{"formula": "W₃Mo₅N₈", "sg": "P-3m1", "xc": "PBEsol", "volume [Å³ per atom]": 9.9}
{"formula": "Bi₂Te₃", "sg": "R-3m", "case": "(0001) biaxial strain, ε = -1.2%", "xc": "PBE+D3", "volume [Å³ per atom]": 34.2, "measured": "unstrained Bi2Te3 (R-3m): volume 33.95 Å³/atom (diffraction)"}
{"formula": "Cs₂SiSe₄", "sg": "C2/m", "xc": "PBEsol", "volume [Å³ per atom]": 34.7, "measured": "volume 35.12 Å³/atom (298 K, diffraction)"}
{"formula": "orthorhombic perovskite BaTiO₃", "case": "+1% uniaxial strain parallel to [010]", "xc": "AM05", "volume [Å³ per atom]": 13.0, "measured": "unstrained BaTiO3 (Amm2): volume 12.87 Å³/atom (diffraction)"}
{"formula": "Si-III", "xc": "PW91", "volume [Å³ per atom]": 18.5, "measured": "volume 18.26 Å³/atom (diffraction)"}
{"formula": "bilayer iridate Sr₃Ir₂O₇", "sg": "Ccce", "case": "+2% uniaxial strain parallel to [100]", "xc": "SevenNet-l3i5 (machine-learned potential)", "volume [Å³ per atom]": 13.8}
{"formula": "Ti₂IrCo₂Al", "sg": "Amm2", "case": "(100) biaxial strain, ε = -0.75%", "xc": "PBEsol", "volume [Å³ per atom]": 13.0}
{"formula": "zinc-blende CdS", "xc": "PBE", "volume [Å³ per atom]": 26.1, "measured": "volume 24.81 Å³/atom (diffraction)"}
{"formula": "HfMoPb₂S₄", "sg": "P-6m2", "xc": "rev-vdW-DF2", "volume [Å³ per atom]": 22.5}
{"formula": "BaMgZrTiO₆", "sg": "F-43m", "xc": "PBEsol", "volume [Å³ per atom]": 12.9}
{"formula": "CdZn₃SSe₃", "sg": "R3m", "xc": "LDA", "volume [Å³ per atom]": 22.2}
{"formula": "LiYZn6P5", "sg": "I4mm", "case": "at 1.5 GPa", "xc": "PBE+D3(BJ)", "volume [Å³ per atom]": 16.8}